DFT results

* Ti2CuO5 (C2/m, monoclinic): DFT-r2SCAN mean atomic volume 11.2 Å³/atom
* ilmenite-type MnGeO3: r2SCAN+U theoretical direct gap Eg^dir 2.68 eV
* Sc3Pt2Rb3S10 (Cm, monoclinic): DFT-HSE06 theoretical direct gap Eg^dir 2.26 eV
* Pd3Ca5O12 (P-62m, hexagonal): DFT-PBEsol mean atomic volume 11.9 Å³/atom
* Gd2MgSi2 (P4/mbm): DFT-PBE crystal density 5.88 g/cm^3, formation energy ΔEcp relative to the most competing phases -57 meV per atom, cohesive energy 4.30 eV atom⁻¹, DOS(EF) 0.34 per eV per atom
* Be2Mn2CsAs3 (R-3m, rhombohedral): r2SCAN+rVV10 ΔEf -0.39 eV atom⁻¹
* AlIn2P3 (Cmc21, orthorhombic): HSEsol theoretical energy gap 2.29 eV
* LuBiO3 (Pnma): r2SCAN+rVV10 crystal density 9.27 g/cm^3, formation energy ΔEcp relative to the most competing phases 59 meV per atom, cohesive energy 5.71 eV atom⁻¹
* NdMnReO6 (P21): DFT-r2SCAN (remark: 4f moments left out) largest atom-resolved magnetic moment 3.89 μ_B, magnetization 0.00 T, lowest energy among non-FM spin configurations, referenced to FM -28 meV per magnetic atom
* LiNbN2 (R-3m): derived from r2SCAN and from the RPA on formation and cohesion (on PBE's orbitals) RPA correction to the formation energy 0.16 eV atom⁻¹
* TaTeCl (P31m): r2SCAN+rVV10 crystal density 7.48 g/cm^3, formation energy ΔEcp relative to the most competing phases 204 meV per atom, cohesive energy 4.81 eV atom⁻¹
* CuSiB6S2 (C2/m): r2SCAN+rVV10 crystal density 3.17 g/cm^3, cohesive energy 5.47 eV atom⁻¹
* BaRb3 (R-3m, rhombohedral): DFT-r2SCAN ΔEf 0.07 eV atom⁻¹
* CrV2LiH6 (C2/m, monoclinic): DFT-r2SCAN largest atom-resolved magnetic moment 1.61 μ_B, magnetization 0.00 T, absolute spin polarisation at the Fermi level 0.0 %, lowest energy among non-FM spin configurations, referenced to FM -184.8 meV per magnetic atom
* PaOBrF2 (C2/m, monoclinic): r2SCAN+rVV10 mean atomic volume 21.2 Å³/atom
* ScTmS3 (R32, rhombohedral): DFT-HSE06 (remark: 4f levels left out) theoretical direct gap Eg^dir 3.10 eV
* Bi8Te5S7 (R3m): DFT-PBE crystal density 6.61 g/cm^3, formation energy ΔEcp relative to the most competing phases 9 meV per atom, cohesive energy 3.00 eV atom⁻¹
* RuO(PO4) (P4/n): DFT-r2SCAN mean atomic volume 10.6 Å³/atom
* PdK2Br4 (P4/mmm, tetragonal): DFT-PBE crystal density 3.32 g/cm^3, formation energy ΔEcp relative to the most competing phases -32 meV per atom, cohesive energy 2.76 eV atom⁻¹; vs expt.: density = 3.559 g/cm³
* Al4CuP3S2 (I-4m2, tetragonal): r2SCAN+rVV10 mean atomic volume 19.5 Å³/atom
* Mn2CrF6 (P21/c): r2SCAN+U magnetization M 0.00 μ_B/atom
* Rb2CoI4 (I-42m): r2SCAN+U+rVV10 mean atomic volume 41.4 Å³/atom; vs expt.: Rb2CoI4 (P21/m): volume = 43.51 Å³/atom (diffraction)
* KClO4 (Pnma, orthorhombic): DFT-HSE06 theoretical energy gap 8.15 eV; vs expt.: band gap = 6.0 eV (approximate value)
* KTl2NbTe4 (I-42m): r2SCAN+rVV10 bulk modulus K 20 GPa
* NbLuPb2O6 (R3, rhombohedral): DFT-r2SCAN theoretical energy gap 3.34 eV
* AgCs2F6 (I4/mmm, tetragonal): DFT-HSE06 theoretical direct gap Eg^dir 2.28 eV, crystal density 4.12 g/cm^3
* IrRh2Os2 (R-3m, rhombohedral): DFT-r2SCAN ΔEf 0.05 eV atom⁻¹
* BaTe2 (C2/c, monoclinic): DFT-r2SCAN crystal density 5.23 g/cm^3, formation energy ΔEcp relative to the most competing phases 21 meV per atom, cohesive energy 3.60 eV atom⁻¹
* FeSbO4 (P21/c, monoclinic): r2SCAN+U ΔEf -1.70 eV atom⁻¹
* FeZnKF6 (Imma, orthorhombic): r2SCAN+U magnetization M 0.00 μ_B/atom
* Y2CdO4 (Fd-3m): DFT-PBE magnetization M 0.00 μ_B/atom
* H3PO2 (P21, monoclinic): r2SCAN+D4 crystal density 1.77 g/cm^3, formation energy ΔEcp relative to the most competing phases 55 meV per atom; vs expt.: H3PO2 (phase not stated): density = 1.493 g/cm³ (292 K)